Simulation summary

compound & symmetry & system & theory & remark & result & observed \\
\hline
Al$_2$B$_4$As$_3$Sb$_3$ & P3m1 & using the Ga$_2$B$_4$As$_3$Sb$_3$ cell parameters & PBEsol & without LO-TO splitting & highest zone-center phonon 652 cm-1 & - \\
Eu$_2$O$_2$Se & P$\bar{3}$m1 & - & HSE06 & - & volume 18.2 Å³/atom & - \\
GaHg$_2$Y$_3$ & P4/mmm & - & rev-vdW-DF2 & - & calculated band gap 0.00 eV & - \\
BiLiSr & P6$_3$/mmc & - & r2SCAN & - & electron effective mass 0.35 m_e & - \\
rocksalt SnTe & - & - & HISS+SOC & doubtful: so small a gap may close between the k-points & calculated band gap 0.10 eV & band gap 0.18 eV \\
CuPd2Al4 & Cmmm & - & rev-vdW-DF2 & - & formation energy -0.56 eV/atom & - \\
Ga$_3$Ir$_2$Ti$_3$ & P$\bar{6}$2m & - & PBEsol & - & formation energy -0.67 eV/atom & - \\
ZrIn$_2$Br$_6$ & P$\bar{3}$m1 & - & LDA & - & hole mass (harmonic mean over directions) 0.702 m_e & - \\
L12 GaFe$_3$ & - & [001], [110] shear strain component = +1.5% & LDA & - & density of states within about 0.2 eV of the Fermi level 0.473 states/eV per atom; mean Fermi velocity 2.917 10⁵ m/s; spin polarisation near the Fermi level -28.26 %; largest spin moment on one atom 2.356 μB; energy relative to the unstrained cell 1.142 meV/atom; shear stress 2.136 GPa & unstrained GaFe3 (Fm-3m): ordered moment 2.5 μB (for Fe) \\
Zn$_4$Be$_4$S$_5$Se$_3$ & P3m1 & - & LDA & - & electron effective mass 0.25 m_e & - \\
LiI & P63/mmc & - & PBEsol & doubtful: two programs disagree under PBEsol & lowest optical phonon at the zone centre (negative if imaginary) 12.44 cm⁻¹ & - \\
IrB & P$\bar{6}$m2 & - & HSE06 & - & volume 10.6 Å³/atom & - \\
Mg$_2$Sr$_2$BaAs$_4$ & C2/m & - & PET-OMat-S (machine-learned potential) & - & shear modulus (Hill average) 24.45 GPa; Young's modulus (Hill average) 61.32 GPa; highest zone-centre vibration of the computed cell 271.8 cm⁻¹; energy of mixing from Ba3Mg2As4 and Sr3Mg2As4 in the C2/m structure 21.92 meV/atom; Poisson's ratio (Hill average) 0.254; longitudinal speed of sound in a polycrystal 4.144 km/s & - \\
CdHOBr & P6$_3$mc & biaxially strained by +4.5% in the (0001) plane, cell otherwise fixed & r2SCAN & - & calculated band gap 2.18 eV & - \\
NaTl4Br3I2 & C2/m & - & r2SCAN & - & mean distance from the Na site to its 6 nearest neighbours 3.221 Å & - \\
Pd$_2$LaSi & R$\bar{3}$m & - & r2SCAN & - & lowest optical phonon at the zone centre (negative if imaginary) 81.56 cm⁻¹ & - \\
FeMnLaSi$_2$ & I$\bar{4}$m2 & - & PET-OMat-S (machine-learned potential) & - & volume 16.8 Å³/atom & - \\
LaAu2Cd2 & I4/mmm & on the lattice of LaAu2Ag2 & PBEsol & - & mean distance to the nearest neighbour 2.828 Å; mean distance from the Cd site to its 8 nearest neighbours 2.822 Å & - \\
CaRbH$_2$F & P4/mmm & - & WC & - & formation energy -1.58 eV/atom & - \\
GaAlY$_6$N$_2$ & Fm$\bar{3}$m & - & WC & - & density of states within about 0.4 eV of the Fermi level 0.387 states/eV per atom & - \\
Co$_3$HoB$_2$ & P6/mmm & - & PBEsol+SOC & doubtful: the cells may be in different spin or electronic states, so their differences needn't come from the stated change & magnetic moment 0.66 μB/atom & saturation moment per atom 1.627 μB (magnetization at 4.2 K up to 7 T) \\
Ni$_2$Pt$_2$GeSi & P4mm & - & LAK & - & density of states within about 0.2 eV of the Fermi level 0.134 states/eV per atom & - \\
CSi$_{13}$ & R3m & - & LDA & doubtful: it includes the strain energy of another functional's geometry & formation energy 0.16 eV/atom & - \\
WIn$_2$O$_6$ & P$\bar{3}$1m & - & r2SCAN & - & volume 11.8 Å³/atom & - \\
AlGa$_3$BAs$_5$ & R3m & - & HISS+SOC & - & calculated band gap 0.98 eV & - \\
NiPtAu2 & P2/m & - & RPA@PBEsol & doubtful: it includes the strain energy of another functional's geometry & energy of mixing from PtAu and NiAu in the R-3m structure -7.947 meV/atom & - \\
BiAg$_2$AsO$_6$ & C2 & uniaxial ε_[100] = +2.4%, ε$_⊥$ = 0 & HSE06 & - & energy relative to the unstrained cell 5.456 meV/atom; uniaxial stress, positive in tension 5.201 GPa & - \\
Y3Al2InN6 & C2/m & - & r2SCAN & - & calculated band gap 1.50 eV & - \\
In$_2$VNb$_5$ & I4/mmm & - & r2SCAN & - & volume 18.3 Å³/atom & - \\
AuIn$_4$SbAs$_4$ & Imm2 & - & r2SCAN & - & density of states within about 0.4 eV of the Fermi level 0.359 states/eV per atom; highest zone-centre vibration of the computed cell 216.7 cm⁻¹ & - \\
Zn$_5$SSe$_4$ & I$\bar{4}$ & - & PET-OMat-S (machine-learned potential) & - & volume 22.9 Å³/atom & - \\
GaAl$_4$NAs$_4$ & I$\bar{4}$ & - & HSE06 & - & volume 19.6 Å³/atom & - \\